Simulation summary

PET-OMat-S (machine-learned potential) gives TaNb2W3 in Pm a volume of 17.1 Å³ per atom.
LDA gives BPS4 in I222 a calculated minimum direct band gap of 2.018 eV. In experiments on BPS4 (alloy, Ibam), the band gap is 3.3 eV (UV-vis-NIR spectroscopy).
r2SCAN gives Cd6Se5Te in Cm (+0.75% biaxial strain in the (010) plane) a length of lattice vector a of 22.96 angstrom, a unit cell dimension b of 4.359 angstrom, a cell length c of 7.225 angstrom, a theoretical density of 5.497 g/cm³, a mean NN distance of 2.677 angstrom and a smallest first-neighbour distance of cadmium of 2.650 angstrom.
HSE06 gives a two-dimensional structure of MoTeSe an electron affinity of 3.74 eV.
PBEsol predicts that layered lithium niobite (+3% biaxial strain in the (0001) plane) has a length of lattice vector a of 2.978 angstrom, a cell length c of 10.29 angstrom, a theoretical density of 5.541 g/cm³, a mean NN distance of 2.145 angstrom, a smallest first-neighbour distance of lithium of 2.144 angstrom and a maximum first-shell Li–neighbour separation r_max of 2.144 angstrom. As measured, unstrained LiNbO2 (P63/mmc) has a = 2.9, c = 10.46 Å (experimental value quoted from earlier work).
HSE06 gives In2GaAlP4 in Pm a calculated bandgap energy of 1.93 eV. Measurements on Al0.25Ga0.25In0.5P (alloy, F-43m) find a band gap of 2.25 eV (disordered alloy, at direct-indirect crossover composition).
SevenNet-0 (machine-learned potential) predicts that ZrSiO4 in P63mc (+3% biaxial strain in the (0001) plane) has a volume of 24.5 Å³ per atom. In the lab, unstrained ZrSiO4 (I41/amd) shows a volume of 10.94 Å³/atom (diffraction).
SevenNet-l3i5 (machine-learned potential) gives Pb2ZrTiO6 (lead zirconate titanate 50/50) in P4/mmm an E_f of -2.32 eV/atom.